Calculated properties

formula; space group; system; functional; remark; result; measured
trigonal PbMnTeO₆; P312; -; HLE16; not the ground state; largest local magnetic moment (spin contribution) 3.409 Bohr magnetons; -
monoclinic In₃Sc₄YN₈; P2/m; neutral Sc vacancy (site 2 of 2), periodic cell with 32 atoms; HISS; doubtful; cell spin magnetic moment 3 Bohr magnetons; -
AuCu7Sn8; P-3m1; neutral Sn vacancy (site 2 of 4), 48-atom cell; DFT-PBEsol; -; D(E) averaged from about 0.4 eV below to about 0.4 eV above EF 0.343 states/eV per atom; -
(010) orthorhombic NiCr₄ surface; Fmmm; t_film = 7.7 Å; DFT-r2SCAN; -; surface energy 3.3 J m⁻²; -
(100) PbFCl-type cerium(III) oxychloride surface; -; t_film = 4.0 Å; DFT-r2SCAN; -; magnetic moment per atom 0.3 μ_B/atom; -
HfCoGe; Pnma; (001) surface, 3.6 Å film; DFT-PBEsol; -; work function 3.8 eV; -
(101) tetragonal Rb₂TeCl₂Br₄ surface; I4/m; t_film = 18.3 Å; r²SCAN+D4; doubtful: the cells may differ in a second way, such as a distortion that only some of them made, so their differences needn't come from the stated change; surface energy 0.1 J m⁻²; -
A15 IrNb₃; -; Pt atom occupying an Ir lattice site, x_Pt = 25%; DFT-r2SCAN; -; "lattice constant a 5.155 Å; mean distance between the dopant and its 12 nearest neighbours 2.899 Å; relative change in mean atomic volume 0.387 %"; -
tetragonal Ga₄YLa₃; P4/mmm; neutral La vacancy (14-fold site), supercell size: 32 atoms, reference: pure elements; DFT-r2SCAN; -; formation enthalpy 2.5 eV; -
trigonal Mn₉SiGe₂; P3̄m1; -; SOGGA11; -; E_form -0.1 eV per atom; -
tetragonal GaAg₃Sr; I4mm; -; DFT-PBEsol; without LO-TO splitting; ω_max(Γ) 188 cm-1; -
Hf4Cr3C2N5; R3m; -; DFT-HSE06; -; largest local magnetic moment (spin contribution) 2.562 Bohr magnetons; -
TiSn3S8; P3m1; neutral S vacancy (site 1 of 8), 48-atom cell, from the pure elements; r²SCAN+D3(BJ); -; formation enthalpy 2.3 eV; -
trigonal Ru₂SrO₆; P3̄1m; -; DFT-r2SCAN; -; "lattice constant a 5.266 Å; cell parameter along the c axis 5.119 Å"; a = 5.201, c = 5.23 Å (293 K, X-ray powder diffraction)
monoclinic In₅P₄Sb; Cm; -; DFT (LDA); -; calculated energy gap between occupied and unoccupied states 0.036 eV; -
(010) monoclinic Ga₃In₂N₃As₂ surface; Cm; t_film = 7.2 Å; DFT-r2SCAN; -; calculated Eg 1.1 eV; -
rhombohedral WZnF₆; R3̄; neutral Zn vacancy, periodic cell with 32 atoms; DFT-PBEsol; -; D(E) averaged from about 0.4 eV below to about 0.4 eV above EF 0.939 states/eV per atom; -
triclinic Mo₂Hf₂C₃; P1̄; -; DFT-HSE06; -; D(E) averaged from about 0.4 eV below to about 0.4 eV above EF 0.329 states/eV per atom; -
(100) tetragonal WZr₂Si₂ surface; P4/mbm; t_film = 13.3 Å; DFT-HSE06; -; calculated Eg 0.0 eV; -
La2Ti2SiO9; C2/m; -; DFT-r2SCAN; -; "lattice constant a 17.04 Å; length of lattice vector b 5.754 Å; cell parameter along the c axis 7.644 Å; lattice angle β of the conventional cell 111.2 °"; a = 17.029, b = 5.742, c = 7.631 Å (diffraction structure determination, on the paper's own axes)
AlTi₂; -; (010)-oriented slab, thickness ≈ 9 Å, Cd substituted for the outermost Al; DFT-PBEsol; -; "average nearest-neighbor distance ⟨dNN⟩ 2.740 Å; out-of-plane distance between the outermost atoms 7.380 Å; distance from a substituent to the closest unsubstituted atom of the slab 2.855 Å"; -
tetragonal Al₂InYN₄; I4̄; neutral N vacancy, periodic cell with 40 atoms; DFT-PBEsol; -; "cell spin magnetic moment 1 Bohr magnetons; largest local magnetic moment (spin contribution) 0.049 Bohr magnetons"; -
(001) orthorhombic Au₃LaSr surface; Cmcm; t_film = 9.1 Å; HSEsol; -; calculated Eg 0.0 eV; -
monoclinic VNb₃Ta₄C₈; P2/m; neutral interstitial C, periodic cell with 32 atoms; DFT-PBEsol; -; D(E) averaged from about 0.4 eV below to about 0.4 eV above EF 0.356 states/eV per atom; -